Computed values

r²SCAN predicts that Sr3AlHfTaO9 in P3c1 has a mean atomic volume of 12.5 A^3/atom.

r²SCAN predicts that AlI6LiNi in R3, #146 has a mean atomic volume of 33.4 A^3/atom.

HSEsol predicts that SSn14Te13 in R3, #146 has a mean atomic volume of 31.0 A^3/atom.

r²SCAN predicts that spinel ZnIn2O4 in Fd-3m has a mean atomic volume of 12.7 A^3/atom.

r2SCAN+rVV10 gives CaNaSb in Pnma, #62 a mean atomic volume of 28.7 A^3/atom.

r²SCAN gives Al2BaMg2N4 in P4/m, #83 a mean atomic volume of 12.9 A^3/atom.

r²SCAN predicts that CaO (calcium oxide) in P63/mmc, #194 has a mean atomic volume of 16.4 A^3/atom. Experimentally, CaO (Fm-3m) has a volume of 13.95 Å³/atom (298 K, diffraction).

r²SCAN gives Na3O12Ru4 in R-3, #148 a mean atomic volume of 12.4 A^3/atom.

r²SCAN gives K2S9Sc6 in P-31m, #162 a mean atomic volume of 22.3 A^3/atom.

r²SCAN gives MnO5Ti2 in C2/c, #15 a mean atomic volume of 10.9 A^3/atom.

r²SCAN gives HN5Zr4 in I4, #79 a mean atomic volume of 11.8 A^3/atom.

r²SCAN gives Zr16Co4As17 in P-3m1 a mean atomic volume of 19.3 A^3/atom.

HSE predicts that zincblende aluminum arsenide has a mean atomic volume of 23.0 A^3/atom. In the lab, it shows a volume of 22.67 Å³/atom (diffraction).

rev-vdW-DF2 gives CIY2 in P-3m1, #164 a mean atomic volume of 25.2 A^3/atom.

r²SCAN predicts that MnRu3 in P63/mmc has a mean atomic volume of 13.5 A^3/atom.

HSE predicts that BeF4Mg in I41/amd, #141 has a mean atomic volume of 9.7 A^3/atom.

rev-vdW-DF2 gives As3Cs3GeNa2 in C2/m, #12 a mean atomic volume of 32.4 A^3/atom.

r²SCAN gives Bi2Mo3O12 (dibismuth trimolybdenum dodecaoxide) in P21/c, #14 a mean atomic volume of 14.1 A^3/atom. Experiment gives it a volume of 13.99 Å³/atom (diffraction).

r²SCAN predicts that AsBSi2 in I-42d, #122 has a mean atomic volume of 16.2 A^3/atom.

r²SCAN predicts that Cu2Se (copper(I) selenide) in P21/c, #14 has a mean atomic volume of 17.2 A^3/atom. When Cu2Se (F-43m) is measured, the volume is 16.60 Å³/atom (diffraction).

r²SCAN predicts that Mg2Zn in Fddd, #70 has a mean atomic volume of 19.5 A^3/atom.

r²SCAN gives Co17Ni12 in I-43m, #217 a mean atomic volume of 10.8 A^3/atom.

r²SCAN gives Sm2Sn2O7 in Fd-3m a mean atomic volume of 13.2 A^3/atom.

HSE predicts that Be31CdTe32 in P-43m, #215 has a mean atomic volume of 22.7 A^3/atom.